DFT results

When IrPt4Ni3 (space group I4/mmm) is calculated with PBEsol, the bulk modulus B0 is 269 GPa.
We ran MS0 on MgScTa (space group I4mm, #107) (constrained to the MgScZr lattice) and found that its density of states within about 0.2 eV of the Fermi energy is 0.889 states/eV per atom and its average band velocity magnitude at EF is 3.002 10⁵ m/s.
When YTiAu₆ (space group P1, #1) (P1-type order, 67% pairs of dissimilar atoms) is calculated with HSE06 (remark: doubtful: it includes the strain energy of another functional's geometry), the formation enthalpy is -0.50 eV/atom.
We ran r2SCAN on Co₇Ga (space group I4/mmm, #139) and found that its density of states within about 0.2 eV of the Fermi energy is 0.570 states/eV per atom, its spin polarisation near the Fermi level is -53.63 % and its max. atomic spin moment ms is 1.929 Bohr magnetons.
We ran SOGGA11 on Fe₇Pd₂ (space group P3̄m1, #164) and found that its formation enthalpy is 0.03 eV/atom.
When Zn₆N (space group P3̄1m, #162) is calculated with LDA, the calculated bandgap is 0.00 eV.
When Ge₄Si₇C (space group P3m1, #156) (+1.5% isotropic strain within the (0001) plane) is calculated with r2SCAN+SOC, the total energy per atom referenced to zero strain is 5.690 meV/atom and the avg. in-plane stress (+ = tension) is 3.067 GPa.
When Pb₃CGe₂ (space group P4̄m2, #115) is calculated with MACE-MPA-0 (machine-learned potential), the GH is 16.35 GPa, the VRH Young's modulus is 43.79 GPa, the elastic constant C11 is 76.22 GPa, the elastic constant C12 is 27.09 GPa, the elastic constant C13 is 38.19 GPa and the elastic constant C33 is 51.90 GPa.
When Ba₂TiPbO₆ (space group P4/mmm, #123) is calculated with HSE06, the calculated lowest direct band-gap energy E_dir is 1.414 eV.
We ran r2SCAN on BeO₂ (beryllium peroxide) (space group Pa3̄, #205) and found that its volume per atom is 6.5 A^3/atom.
When YCuTe₂ (space group P3̄m1, #164) is calculated with r2SCAN, the electron band mass is 0.41 m₀.
When Y₂Nb₂CSi₂ (space group C2/m, #12) is calculated with PBEsol, the density of states within about 0.2 eV of the Fermi energy is 0.689 states/eV per atom.
We ran HSE06 on NiAs-type niobium monosulfide (space group P6₃/mmc, #194) (uniaxial [11̄00] strain of -1.5%) and found that its density of states within about 0.2 eV of the Fermi energy is 0.534 states/eV per atom, its average band velocity magnitude at EF is 6.713 10⁵ m/s, its total energy per atom referenced to zero strain is 1.742 meV/atom and its uniaxial stress σ (positive in tension) is -2.709 GPa.
When Pb₂CGe (space group R3m, #160) (uniaxial [0001] strain of -1.5%) is calculated with PET-OMat-S (machine-learned potential), the volume per atom is 26.0 A^3/atom.
We ran evGW@r2SCAN on Bi₃S₃O₂ (space group I4/mmm, #139) (external pressure of 4 GPa) and found that its calculated lowest direct band-gap energy E_dir is 0.676 eV.
When CoNi₂Ag₃Pt₆ (space group Pm, #6) is calculated with EAM (force field), the bulk modulus B0 is 193 GPa.
When YCu2BiO2Se2 (space group Cmm2) (Cmm2 order) is calculated with SevenNet-0 (machine-learned potential), the polycrystalline shear wave velocity is 1.819 km/s and the Debye temperature (elastic) is 236.3 K.
We ran PET-MAD-S 1.6 (machine-learned potential) on Ir₃Si (space group I4/mcm, #140) and found that its volume per atom is 13.7 A^3/atom.
We ran rVV10 on C₄Cl₄S₃ (space group P1̄, #2) (external pressure of 1 GPa) and found that its calculated lowest direct band-gap energy E_dir is 1.507 eV.
When CdGe₂ (space group R3̄m, #166) (constrained to the MgGe₂ lattice) is calculated with r2SCAN, the bulk modulus B0 is 80 GPa.
When Cr₃Rh₄ (space group I4/mmm, #139) (-3% isotropic strain within the (001) plane) is calculated with PBEsol, the density of states within about 0.2 eV of the Fermi energy is 0.951 states/eV per atom, the total energy per atom referenced to zero strain is 34.97 meV/atom and the avg. in-plane stress (+ = tension) is -15.04 GPa.
We ran BEEF-vdW on La₂Sc₄Sb₂S (space group Cm, #8) (constrained to the La₂Sc₄As₂S lattice) and found that its calculated bandgap is 0.00 eV.
When GeAs₂Te₄ (space group R3̄m, #166) (-0.5% isotropic strain within the (0001) plane) is calculated with HSE06, the calculated lowest direct band-gap energy E_dir is 0.543 eV.
When Ca₆MoW₃O₁₈ (space group R3, #146) is calculated with MACE-MPA-0 (machine-learned potential), the minimum optical phonon frequency ω_min at the Γ point (imaginary modes negative) is 58.40 cm^-1.
We ran HSE06 on PbSnSe2 (space group Amm2) and found that its calculated bandgap is 0.79 eV.
We ran r2SCAN on Co₄NiPt₄Cu (space group Cm, #8) (external pressure of 6 GPa) and found that its magnetization M is 0.99 μ_B/atom.
We ran HSE06+D3 on C₄H₅ClN₂O₄ (space group P2₁/c, #14) (external pressure of 3 GPa) and found that its a-axis lattice constant is 4.986 Å, its cell parameter along the b axis is 8.332 Å, its c-axis length is 14.57 Å, its volumetric mass density is 2.077 g/cm3, its avg. NN distance rNN is 1.195 Å and its min. Cl–1NN distance is 1.424 Å. As measured, C4H5ClN2O4 (P21/c) has a = 5.276, b = 8.627 Å (294 K, diffraction, on the paper's own axes).
We ran EAM (force field) on Fe2Co2Cu5Au3 (space group Cm) (-0.5% biaxial strain in the (001) plane) and found that its volume per atom is 13.0 A^3/atom.
When NaAgI₆ (space group P1̄, #2) is calculated with PET-OMAD-S (machine-learned potential), the minimum optical phonon frequency ω_min at the Γ point (imaginary modes negative) is 21.18 cm^-1.
We ran B3LYP on La₄SnPbO₁₀ (space group P2/m, #10) and found that its calculated bandgap is 3.10 eV.
When Hf₆CN₅ (space group C2/m, #12) (uniaxial [010] strain of -2.4%, laterally clamped) is calculated with PBEsol, the avg. NN distance rNN is 2.222 Å, the min. Hf–1NN distance is 2.217 Å and the d_max from Hf to its first coordination shell is 2.284 Å.
When LaPtAl (space group C2/m) (on the lattice of LaNiAl) is calculated with HSE06, the calculated bandgap is 0.00 eV.